Calculated properties

HfGe53 (space group F-43m) by r2SCANh => volume 22.9 Å3/atom
NaGaO2 (sodium gallate) (space group Pnma) by hybrid DFT (HSE06) => calculated smallest direct gap 4.26 eV
ordered TiGe0.25Si1.75 (space group I212121) by DFT (r2SCAN) => density ρ 4.49 g/cm^3, ΔE vs. competing phases 45 meV atom⁻¹, energy of cohesion 5.11 eV atom⁻¹, DOS at E_F 0.36 per eV per atom
Zr5CSb3 (space group P63/mcm) by DFT (r2SCAN) => formation energy from the elements -0.88 eV atom⁻¹
Mg2WPt9 (space group P4/mmm), (113) surface by DFT (r2SCAN) => surface energy σ 1.84 J/m2
Al2InSb3 (space group P63mc) by r2SCAN+rVV10 => formation energy from the elements -0.21 eV atom⁻¹
HgSiS3(100) surface (space group Pnma) by DFT (r2SCAN) (remark: perhaps lowered by a distortion) => surface energy σ 0.26 J/m2
perovskite-type Rh3YB(310) surface by DFT (PBEsol) => workfunction 4.21 eV
Mn4GeP (space group Pnma) by DFT (r2SCAN) => formation energy from the elements -0.38 eV atom⁻¹
C15 lanthanum dialuminide by DFT (r2SCAN) => bulk elastic modulus 70 GPa; vs lab value: bulk modulus 69 GPa
Cu14Pt21Li4 (space group C2/m) by DFT (r2SCAN) => shear modulus μ 78 GPa, Young's modulus 207 GPa
PtBr2F2 (space group Cmmm) by rev-vdW-DF2 => magnetic moment per atom 0.00 μB per atom
ZnNb5C4 (space group R3m), no spin by DFT (r2SCAN) => density ρ 7.62 g/cm^3, energy of cohesion 6.98 eV atom⁻¹, DOS at E_F 0.436 per eV per atom
Ge2SiO6 (space group Pnma) by r2SCAN+rVV10 => formation energy from the elements -2.15 eV atom⁻¹
tetragonal lanthanum vanadate (space group I41/amd) by r2SCAN+U => volume 15.2 Å3/atom; vs lab value: LaVO4 (P21/c): volume 13.90 Å³/atom (293 K, diffraction)
NiLaNH2 (space group P4/mmm), face: (0 0 1) by a learned potential, on slabs that it relaxed and DFT didn't => weighted surface energy ⟨γ⟩ from the Wulff construction (slabs optimised with an ML potential, not with DFT) 1.33 J/m2, area fraction of the dominant facet family in the Wulff shape (MLIP-relaxed slabs, no DFT relaxation) 47 %, Wulff shape flatness (MLIP-relaxed slabs, no DFT relaxation) 1, elongation of the equilibrium crystal shape from slabs relaxed with a machine-learned potential rather than DFT 1.13, Wulff shape sphericity (MLIP-relaxed slabs, no DFT relaxation) 0.92, Wulff area fraction of {001} from slabs relaxed with a machine-learned potential and not with DFT 14 %
IrZrLiSi(331) surface (space group F-43m) by DFT (PBEsol) (remark: may be polar) => surface energy σ 1.90 J/m2
CoNiSi4 (space group R-3m), (01-12) surface, no spin by DFT (r2SCAN) => surface energy σ 1.46 J/m2
ordered GeTe0.5Se0.5 (space group R-3m) by G₀W₀@r2SCAN => calculated G0W0 band gap 0.47 eV
Ga3CdY2Ge (space group P21/m) by DFT (r2SCAN) => formation energy from the elements -0.60 eV atom⁻¹
half-Heusler SnGaLi(110) surface by DFT (r2SCAN) => surface energy σ 0.58 J/m2
Sc3ZrAs4 (space group P4/mmm) by DFT (r2SCAN) => magnetic moment per atom 0.00 μB per atom
RbBa2Sr2Ca2H5S4 (space group I4/mmm) by DFT (r2SCAN) => calculated VBM–CBM gap 2.82 eV
Zr3ScC3 (space group P2/m) by r2SCAN+rVV10 => bulk elastic modulus 164 GPa
CdPd5 (space group C2/m) by DFT (r2SCAN) => volume 15.5 Å3/atom
V3InCd2Ag2O12 (space group Cc) by G0W0 with the Bethe-Salpeter equation (from r2SCAN) => lowest direct exciton energy (G0W0+BSE) 3.11 eV
Zr3Ca2O8 (space group C2/m) by hybrid DFT (HSE06) => formation energy from the elements -3.38 eV atom⁻¹
NiAl3 (space group Cmcm), (130) surface, no spin by DFT (r2SCAN) => surface energy σ 1.10 J/m2
Zn2Os (space group P63/mmc) by DFT (r2SCAN) => magnetic moment per atom 0.25 μB per atom
Ba4Mn3GaP8O28 (space group P1) by r2SCAN+U (remark: the magnetic order is undecided) => largest site-resolved magnetic moment 4.19 Bohr magnetons, volume magnetization μ_0M 0.12 T, FM stabilisation energy against the most favourable competing order -2 meV per magnetic atom
Ti2Ge3As(100) surface (space group Amm2) by DFT (r2SCAN) => workfunction 4.45 eV
Sc5CdLu5SiO18 (space group P1) by r2SCAN0 => calculated VBM–CBM gap 5.66 eV